Computed values

| formula | space group | functional | remark | result | expt. |
|---|---|---|---|---|---|
| Sn4HfGe3N8 | Pm | PET-OMat-S (machine-learned potential) | - | Voigt–Reuss–Hill shear modulus 51.19 GPa; Hill Young's modulus EH 129.0 GPa; highest Γ-point phonon frequency of the simulation cell 788.0 1/cm; mixing enthalpy with respect to Ima2 SnGeN2 and Ima2 SnHfN2 5.951 meV atom⁻¹; Voigt-Reuss-Hill Poisson ratio ν_VRH 0.260; vL (polycrystal) 4.831 km s⁻¹ | - |
| Pb4SnSe5 | I4/mmm | MACE-MPA-0 (machine-learned potential) | - | Voigt–Reuss–Hill shear modulus 21.33 GPa; Hill Young's modulus EH 55.11 GPa; single-crystal elastic constant C11 71.37 GPa; single-crystal elastic constant C12 44.26 GPa; single-crystal elastic constant C13 16.44 GPa; single-crystal elastic constant C33 99.87 GPa | - |
| Bi3AsSe6 | Cm | MACE-MPA-0+D3(BJ) (machine-learned potential) | - | Voigt–Reuss–Hill shear modulus 15.48 GPa; Hill Young's modulus EH 40.42 GPa | - |
| InAlO3 | Cm | SevenNet-0 (machine-learned potential) | - | Voigt–Reuss–Hill shear modulus 35.68 GPa; Hill Young's modulus EH 95.26 GPa; highest Γ-point phonon frequency of the simulation cell 698.2 1/cm; Voigt-Reuss-Hill Poisson ratio ν_VRH 0.335; vL (polycrystal) 5.196 km s⁻¹; transverse elastic wave velocity in the polycrystal 2.588 km s⁻¹ | - |
| rock-salt SnSe | Fm-3m | DFT (PBEsol) | doubtful: the result may have an error that comes from the set-up or the analysis | Voigt–Reuss–Hill shear modulus 31.15 GPa; Hill Young's modulus EH 79.46 GPa; Voigt-Reuss-Hill Poisson ratio ν_VRH 0.275; vL (polycrystal) 4.000 km s⁻¹; transverse elastic wave velocity in the polycrystal 2.227 km s⁻¹; ΘD (elastic) 248.8 K | SnSe (Pnma): Poisson's ratio 0.37 (ultrasonic pulse echo), transverse speed of sound 1250 m/s (ultrasonic pulse echo); SnSe (phase not stated): Debye temperature 210 K (80 K); SnSe (α, Pnma): shear modulus 16 GPa, Young's modulus 39 GPa, longitudinal speed of sound 2717 m/s |
| Si4SnGe3 | Fmm2 | DFT (PBE) | - | Voigt–Reuss–Hill shear modulus 48.94 GPa; Hill Young's modulus EH 118.6 GPa; mixing enthalpy with respect to Pmma SiGe and Pmma SiSn 8.050 meV atom⁻¹ | - |
| ordered Hg0.4Zn0.6Se0.2Te0.8 | Imm2 | SevenNet-0 (machine-learned potential) | - | Voigt–Reuss–Hill shear modulus 12.29 GPa; Hill Young's modulus EH 33.48 GPa | - |
| ordered Ga0.8Al0.2As | R3m | PET-OMat-S (machine-learned potential) | - | Voigt–Reuss–Hill shear modulus 38.85 GPa; Hill Young's modulus EH 96.05 GPa; Voigt-Reuss-Hill Poisson ratio ν_VRH 0.236; estimated Vickers hardness (empirical correlation) 5.866 GPa; vL (polycrystal) 4.864 km s⁻¹; transverse elastic wave velocity in the polycrystal 2.858 km s⁻¹ | - |
| BaZrO3 | I4/mcm | DFT (PBEsol) | - | Voigt–Reuss–Hill shear modulus 78.31 GPa; Hill Young's modulus EH 201.4 GPa; single-crystal elastic constant C11 264.4 GPa; single-crystal elastic constant C12 93.29 GPa; single-crystal elastic constant C13 94.59 GPa; single-crystal elastic constant C33 324.0 GPa | BaZrO3 (Pm-3m): shear modulus 97.2 GPa (polycrystal, 96% dense, 298 K), Young's modulus 243 GPa |
| ordered BiSbSe0.75S0.75Te1.5 | Pm | PET-OMAD-S+D3(BJ) (machine-learned potential) | - | Voigt–Reuss–Hill shear modulus 22.18 GPa; Hill Young's modulus EH 57.67 GPa; highest Γ-point phonon frequency of the simulation cell 231.1 1/cm; mixing enthalpy with respect to R3m Bi2Sb2S3Te3 and R3m Bi2Sb2Se3Te3 3.963 meV atom⁻¹; Voigt-Reuss-Hill Poisson ratio ν_VRH 0.300 | - |
| ordered GaTe0.5Se0.5 | P3m1 | PBE+D3(BJ) | - | Voigt–Reuss–Hill shear modulus 18.17 GPa; Hill Young's modulus EH 45.21 GPa; single-crystal elastic constant C11 79.16 GPa; single-crystal elastic constant C12 21.01 GPa; single-crystal elastic constant C13 13.16 GPa | - |
| VPtNi | Imm2 | PET-OMat-S (machine-learned potential) | - | Voigt–Reuss–Hill shear modulus 94.62 GPa; Hill Young's modulus EH 248.6 GPa | - |
| ordered Cd0.2Hg0.8Se0.8Te0.2 | Imm2 | PET-MAD-S 1.6+D3(BJ) (machine-learned potential) | - | Voigt–Reuss–Hill shear modulus 12.56 GPa; Hill Young's modulus EH 34.59 GPa | - |
| ordered Sc0.125Ga0.375Al0.5N | R-3m | PET-OMat-S (machine-learned potential) | - | Voigt–Reuss–Hill shear modulus 149.2 GPa; Hill Young's modulus EH 362.9 GPa; single-crystal elastic constant C11 458.7 GPa; single-crystal elastic constant C12 112.7 GPa; single-crystal elastic constant C13 65.63 GPa; single-crystal elastic constant C33 512.0 GPa | - |
| rh-indium(III) oxide | - | PBEsol+D3(BJ) | - | Voigt–Reuss–Hill shear modulus 60.80 GPa; Hill Young's modulus EH 161.9 GPa; single-crystal elastic constant C11 277.8 GPa; single-crystal elastic constant C12 151.9 GPa; single-crystal elastic constant C13 108.1 GPa; single-crystal elastic constant C33 192.2 GPa | In2O3 (phase not stated): Young's modulus 160.03 GPa (film, 298 K, crystallised by plasma bombardment at -800 V bias, on glass, 30 nm indentation depth, nanoindentation) |
| SrHfRu2Ge2 | Pmn2_1 | PET-OMat-S (machine-learned potential) | - | Voigt–Reuss–Hill shear modulus 41.41 GPa; Hill Young's modulus EH 103.4 GPa | - |
| ordered BeZn2TeS0.5Se1.5 | Cm | PET-OMat-S (machine-learned potential) | - | Voigt–Reuss–Hill shear modulus 28.67 GPa; Hill Young's modulus EH 73.29 GPa; highest Γ-point phonon frequency of the simulation cell 473.1 1/cm; mixing enthalpy with respect to P1 Be2Zn4S3Se3 and P1 Be2Zn4Te3Se3 42.08 meV atom⁻¹; Voigt-Reuss-Hill Poisson ratio ν_VRH 0.278; vL (polycrystal) 4.373 km s⁻¹ | - |
| cubic inverse perovskite Ca3SiO | - | DFT (PBEsol) | doubtful | Voigt–Reuss–Hill shear modulus 55.54 GPa; Hill Young's modulus EH 130.9 GPa; single-crystal elastic constant C11 141.1 GPa; single-crystal elastic constant C12 31.42 GPa; single-crystal elastic constant C44 56.02 GPa; Voigt-Reuss-Hill Poisson ratio ν_VRH 0.179 | - |
| HfZr2N3 | P2_1/m | MACE-MPA-0 (machine-learned potential) | - | Voigt–Reuss–Hill shear modulus 130.1 GPa; Hill Young's modulus EH 334.0 GPa | - |
| TiTaRu2 | P4/mmm | PET-OMat-S (machine-learned potential) | - | Voigt–Reuss–Hill shear modulus 73.73 GPa; Hill Young's modulus EH 199.4 GPa; single-crystal elastic constant C11 327.4 GPa; single-crystal elastic constant C12 153.6 GPa; single-crystal elastic constant C13 194.3 GPa; single-crystal elastic constant C33 288.6 GPa | - |
| RuNiGeSi | P2_1 | PET-OMat-S (machine-learned potential) | - | Voigt–Reuss–Hill shear modulus 73.76 GPa; Hill Young's modulus EH 194.2 GPa; Voigt-Reuss-Hill Poisson ratio ν_VRH 0.317; vL (polycrystal) 5.746 km s⁻¹; transverse elastic wave velocity in the polycrystal 2.977 km s⁻¹; ΘD (elastic) 422.0 K | - |
| cubic caesium cadmium chloride | - | PET-MAD-S 1.6 (machine-learned potential) | - | Voigt–Reuss–Hill shear modulus 16.95 GPa; Hill Young's modulus EH 43.57 GPa; single-crystal elastic constant C11 61.39 GPa; single-crystal elastic constant C12 19.99 GPa; single-crystal elastic constant C44 14.83 GPa; Voigt-Reuss-Hill Poisson ratio ν_VRH 0.285 | - |
| Pb3Cd2SeTe4 | R-3m | MACE-MPA-0 (machine-learned potential) | - | Voigt–Reuss–Hill shear modulus 15.85 GPa; Hill Young's modulus EH 42.26 GPa; single-crystal elastic constant C11 61.78 GPa; single-crystal elastic constant C12 34.16 GPa; single-crystal elastic constant C13 31.37 GPa; single-crystal elastic constant C33 63.79 GPa | - |
| Ti3NbCN3 | Cm | MACE-MPA-0 (machine-learned potential) | - | Voigt–Reuss–Hill shear modulus 163.6 GPa; Hill Young's modulus EH 407.0 GPa | - |
| Pt3Ni4 | C2/m | MEAM (force field) | - | Voigt–Reuss–Hill shear modulus 69.08 GPa; Hill Young's modulus EH 187.7 GPa; Voigt-Reuss-Hill Poisson ratio ν_VRH 0.358; vL (polycrystal) 4.544 km s⁻¹; transverse elastic wave velocity in the polycrystal 2.134 km s⁻¹; ΘD (elastic) 305.5 K | - |
| YGaSc3InN6 | Cm | PET-OMAD-S (machine-learned potential) | - | Voigt–Reuss–Hill shear modulus 95.30 GPa; Hill Young's modulus EH 242.4 GPa; highest Γ-point phonon frequency of the simulation cell 632.4 1/cm; mixing enthalpy with respect to Cm Y2Sc3InN6 and Cm Ga2Sc3InN6 4.624 meV atom⁻¹; Voigt-Reuss-Hill Poisson ratio ν_VRH 0.272; vL (polycrystal) 7.226 km s⁻¹ | - |
| ordered MgSn0.5Si0.5O3 | Cc | SevenNet-l3i5 (machine-learned potential) | - | Voigt–Reuss–Hill shear modulus 46.12 GPa; Hill Young's modulus EH 113.5 GPa; highest Γ-point phonon frequency of the simulation cell 888.1 1/cm; Voigt-Reuss-Hill Poisson ratio ν_VRH 0.230; vL (polycrystal) 5.619 km s⁻¹; transverse elastic wave velocity in the polycrystal 3.327 km s⁻¹ | - |
| AgBi2S3Br | P21/m | SevenNet-l3i5 (machine-learned potential) | - | Voigt–Reuss–Hill shear modulus 12.27 GPa; Hill Young's modulus EH 33.52 GPa; Voigt-Reuss-Hill Poisson ratio ν_VRH 0.366; vL (polycrystal) 2.942 km s⁻¹; transverse elastic wave velocity in the polycrystal 1.354 km s⁻¹; ΘD (elastic) 155.6 K | - |
| Te2MoO9 | P-3m1 | PET-OMat-S (machine-learned potential) | - | Voigt–Reuss–Hill shear modulus 146.2 GPa; Hill Young's modulus EH 342.6 GPa; single-crystal elastic constant C11 398.6 GPa; single-crystal elastic constant C12 52.11 GPa; single-crystal elastic constant C13 103.4 GPa; single-crystal elastic constant C33 262.7 GPa | - |
| TiNbSi4 | F222 | PET-MAD-S 1.6 (machine-learned potential) | - | Voigt–Reuss–Hill shear modulus 125.8 GPa; Hill Young's modulus EH 293.8 GPa | - |
| ZrSnHf2Si4O16 | Immm | SevenNet-l3i5 (machine-learned potential) | - | Voigt–Reuss–Hill shear modulus 124.8 GPa; Hill Young's modulus EH 319.0 GPa; highest Γ-point phonon frequency of the simulation cell 821.9 1/cm; mixing enthalpy with respect to Cmmm SnHfSi2O8 and Cmmm ZrHfSi2O8 -2.185 meV atom⁻¹ | - |
| ordered Sr0.5Ca2.5Sn0.5Ge0.5O | Amm2 | DFT (PBEsol) | doubtful | Voigt–Reuss–Hill shear modulus 48.36 GPa; Hill Young's modulus EH 113.8 GPa; Voigt-Reuss-Hill Poisson ratio ν_VRH 0.177; vL (polycrystal) 5.631 km s⁻¹; transverse elastic wave velocity in the polycrystal 3.527 km s⁻¹; ΘD (elastic) 413.7 K | - |